First-principles data

| compound | symmetry | case | lab value | theory | remark | result |
|---|---|---|---|---|---|---|
| orthorhombic Ca3LaNi2Co2N4 | Cmm2 | - | - | DFT (PBEsol) | - | density 5.18 g cm⁻³; energy relative to competing phases 16 meV atom⁻¹; N(EF) 0.48 per eV per atom |
| 3R-NbS2 | R3m | - | bulk modulus = 57 GPa (3-layer polytype, powder X-ray diffraction in a diamond anvil cell to 14 GPa) | r2SCAN+rVV10 | - | compression modulus 51 GPa |
| orthorhombic CoNi2 | Pnma | - | - | r2SCAN meta-GGA | - | compression modulus 223 GPa |
| Mn3AlC2 | P63/mmc | double counting: fixed, bands: r2scan, kelvin: 600 | - | r2SCAN+DMFT at 600 K with a fixed double counting, paramagnetic | - | energy gap from paramagnetic DMFT 0.0 eV; largest long-lived local moment along one axis in paramagnetic DMFT 1.70 μ_B; largest DMFT instantaneous on-site magnetic moment (z component) 2.44 μ_B |
| trigonal GeSb4Te4 | P-3m1 | - | - | r2SCAN+D4 | without spin-orbit coupling | calculated VBM–CBM gap 0.00 eV |
| orthorhombic FeAl2Ge | Pna21 | - | - | r2SCAN meta-GGA | - | max. atomic moment 1.37 μ_B; saturation magnetisation μ_0M_s 0.00 T; modulus of the electron spin polarization P(EF) 0.00 %; magnetic energy difference ΔE = E_other − EFM (lowest-energy other order) -27.1 meV per magnetic atom |
| orthorhombic LiCoO2 | Pna21 | - | LiCoO2 (R-3m): bulk modulus = 149 GPa | r2SCAN+U | - | compression modulus 89 GPa |
| trigonal Bi2GeSb2Te4 | P-3m1 | - | - | r2SCAN+D4 | - | compression modulus 32 GPa |
| monoclinic CaCSbF | Pm | - | - | PET-MAD, harmonic, on a structure that the potential relaxed and DFT didn't | - | lowest zone-center optical phonon frequency (MLIP, imaginary shown as negative) 5 cm-1; highest zone-centre mode wavenumber from an ML force field neglecting LO/TO splitting 1510 cm-1; lowest phonon frequency at cell-doubling wavevectors from a machine-learning potential (negative if imaginary) 1 cm-1; most negative phonon frequency (MLIP, 0 if no imaginary modes) 0 cm-1; MLIP maximum phonon frequency 1556 cm-1; mean phonon frequency ⟨ω⟩ (MLIP) 351 cm-1 |
| orthorhombic WIr3Si4 | Pmc21 | - | - | r2SCAN meta-GGA | - | density 12.63 g cm⁻³; energy relative to competing phases 92 meV atom⁻¹; E_coh 6.53 eV atom⁻¹; N(EF) 0.44 per eV per atom |
| NbGe3 | Cmcm | - | - | r2SCAN meta-GGA | - | ΔHf 0.03 eV atom⁻¹ |
| triclinic Ge3MoSe6 | P1 | - | - | r2SCAN+rVV10 | - | ΔHf -0.39 eV atom⁻¹ |
| triclinic TiMn3Si8B48 | P1 | - | - | r2SCAN meta-GGA | - | density 2.84 g cm⁻³; energy relative to competing phases 49 meV atom⁻¹; E_coh 5.90 eV atom⁻¹ |
| monoclinic Ba5SrAuScHf2Ti2O18 | Cm | - | - | r2SCAN meta-GGA | - | ΔHf -3.10 eV atom⁻¹ |
| R-Nb2O5 | - | - | Nb2O5 (P2/m): shear modulus = 58.5 GPa (polycrystal, 295 K, sonic resonance), Young's modulus = 154.5 GPa (polycrystal, 295 K, sonic resonance) | r2SCAN meta-GGA | - | shear modulus of elasticity 55 GPa; elastic modulus (E) 148 GPa |
| orthorhombic Ti2TcO6 | Pnnm | - | - | HSE06 hybrid DFT | - | net magnetization 0.00 μB/atom |
| trigonal Ba3Ca2O5 | P3 | - | - | r2SCAN meta-GGA | - | calculated VBM–CBM gap 2.32 eV |
| monoclinic Mg2WSe4 | Cm | - | - | r2SCAN+rVV10 | - | atomic volume 21.7 Å3/atom |
| monoclinic Ba3Mn3O7 | Cc | - | - | r2SCAN meta-GGA | - | atomic volume 15.3 Å3/atom |
| cubic NiBe | P213 | - | NiBe (B2, Pm-3m): density = 6.25 g/cm³ | r2SCAN meta-GGA | - | density 6.25 g cm⁻³; energy relative to competing phases 170 meV atom⁻¹; E_coh 4.52 eV atom⁻¹; N(EF) 0.31 per eV per atom |
| tetragonal Mg2ZrO4 | P-4m2 | - | - | r2SCAN meta-GGA | - | ΔHf -3.24 eV atom⁻¹ |
| trigonal WFeBi2 | P-3m1 | - | - | r2SCAN+rVV10 | the magnetic order is undecided | max. atomic moment 2.92 μ_B; saturation magnetisation μ_0M_s 0.28 T; modulus of the electron spin polarization P(EF) 1 % |
| Mo2O3 | Pbcn | (310) surface | - | r2SCAN meta-GGA | - | work function Φ 3.87 eV |
| trigonal Al3C2 | P-3m1 | - | - | r2SCAN meta-GGA | - | ΔHf -0.17 eV atom⁻¹ |